1. 1T-PtS2 (P-3m1, No. 164): BEEF-vdW formation energy -0.3 eV per atom; vs expt.: formation enthalpy -108.8 kJ/mol
2. Bi2ZnB2O7 (Pba2, No. 32): optB86b-vdW elastic constant C33 172 GPa, elastic constant C44 56.0 GPa, elastic constant C66 45.0 GPa
3. cubic BaZrO3 (Pm-3m), on the r2SCAN structure: an optimally tuned hybrid with spin-orbit coupling theoretical least direct gap 5.50 eV; vs expt.: smallest direct gap 5.3 eV (cubic perovskite, Gamma-Gamma)
4. scheelite-type BaMoO4 (I41/a): optB88-vdW isotropic shear modulus 25.9 GPa, isotropic Young's modulus 68.4 GPa, isotropic Poisson's ratio 0.322, elastic constant C11 97.8 GPa, elastic constant C12 57.1 GPa, elastic constant C13 45.6 GPa
5. β-Mg2Si: HSE06+D3 lattice constant a 6.232 Å; vs expt.: a = 6.35 Å (anti-fluorite, 298 K)
6. RbOs2O6 (Fd-3m, No. 227): optB88-vdW spin moment of Os 0.00 μB
7. Eu2W3O12 (C2/c, No. 15): PBE0 static dielectric constant 11
8. cubic BaF2 (Fm-3m): RPBE TO phonon at Γ 141 cm⁻¹; vs expt.: zone-centre TO phonon 181 cm⁻¹ (fluorite, far-IR reflectance)
9. CsCl-type TlI (Pm-3m, No. 221): HSE06, corrected for spin-orbit coupling theoretical least direct gap 2.31 eV; vs expt.: TlI (Cmcm): band gap 2.8 eV
10. CaO: r²SCAN+D3 (remark: without LO-TO splitting) highest zone-center phonon 293 cm⁻¹; vs expt.: highest zone-centre phonon 311 cm⁻¹
11. monoclinic CuO (C2/c): HSEsol lattice constant a 4.291 Å, lattice constant b 3.805 Å, lattice constant c 5.104 Å, cell angle β 94.28 degrees; vs expt.: a = 4.65, c = 5.11 Å (on the paper's own axes)
12. GdB6 (Pm-3m, No. 221): r2SCAN meta-GGA volume 10 Å³ per atom; vs expt.: volume 9.93 Å³/atom (diffraction)
13. hexagonal HfB2: DFT (PBE) volume 10 Å³ per atom; vs expt.: volume 9.90 Å³/atom (diffraction)
14. spinel CdCr2O4: LAK volume 12 Å³ per atom; vs expt.: volume 11.34 Å³/atom (diffraction)
15. zinc-blende ZnS (F-43m): PBE+D3 volume 19 Å³ per atom; vs expt.: volume 20.51 Å³/atom (diffraction)
16. CrB-type ScSi: HSE06 hybrid DFT lattice constant a 3.988 Å, lattice constant b 9.878 Å, lattice constant c 3.651 Å; vs expt.: a = 3.988, b = 9.882, c = 3.659 Å (powder, experimental cell quoted from ICSD 42946, on the paper's own axes)
17. Zr5Ge3 (P63/mcm): r²SCAN+D4 magnetic moment 0.0 μB per atom
18. jeppeite (K2Ti6O13) (C2/m): vdW-DF2 lattice constant a 15.950 Å, lattice constant b 3.840 Å, lattice constant c 9.382 Å, cell angle β 100.13 degrees
19. Nb5Ga3 (I4/mcm, No. 140): revPBE lattice constant a 10.401 Å, lattice constant c 5.102 Å; vs expt.: a = 10.301, c = 5.06 Å (diffraction structure refinement)
20. Ba2GdInTe5 (Cmc21, No. 36): optB88-vdW volume 37 Å³ per atom; vs expt.: volume 35.32 Å³/atom (153 K, diffraction)
21. GdAg2 (I4/mmm): rev-vdW-DF2 volume 22 Å³ per atom; vs expt.: volume 21.84 Å³/atom (diffraction)
22. Aurivillius-phase SrBi2Nb2O9 (Cmc21, No. 36): RPBE volume 15 Å³ per atom; vs expt.: volume 13.53 Å³/atom (diffraction)
23. alpha-Bi2O2(SeO3): HSE06+D3 electronic permittivity 4.49
24. RbSb (P212121, No. 19): vdW-DF2 lattice constant a 7.446 Å, lattice constant b 7.582 Å, lattice constant c 13.156 Å; vs expt.: a = 7.197, b = 7.315, c = 12.815 Å (diffraction, on the paper's own axes)